Simulation summary

BaO6PdSe2 (C2/c)
functional: HSE06
volume: 17.6 Å³ per atom

Sc3CO2 (Cmcm)
functional: r2SCAN
volume: 11.9 Å³ per atom

Mg4Mo3O12 (Pnma)
functional: r2SCAN+U
volume: 12.2 Å³ per atom

Ba5O9 (C2/m)
functional: HSE06
volume: 17.5 Å³ per atom

Y4AlSe3 (Pm-3m)
functional: r2SCAN
volume: 24.8 Å³ per atom

LiMg5NiO8Sc (P4/mmm)
functional: r2SCAN+U
volume: 9.4 Å³ per atom

Br48Cu8MoTl23 (P1)
functional: r2SCAN+U+rVV10
volume: 29.9 Å³ per atom

NiO8Re2 (P-3m1)
functional: r2SCAN+U
volume: 16.0 Å³ per atom

Ag2ZnSnTe4 (I-42m)
functional: r2SCAN+rVV10
volume: 31.7 Å³ per atom

SrO (P63/mmc)
functional: r2SCAN
volume: 17.2 Å³ per atom
measured: SrO (Fm-3m): volume = 17.19 Å³/atom (298 K, diffraction)

LiCa3ErO5 (C2)
functional: r2SCAN
volume: 13.1 Å³ per atom

Be3Se2Te (I-4m2)
functional: r2SCAN+rVV10
volume: 18.8 Å³ per atom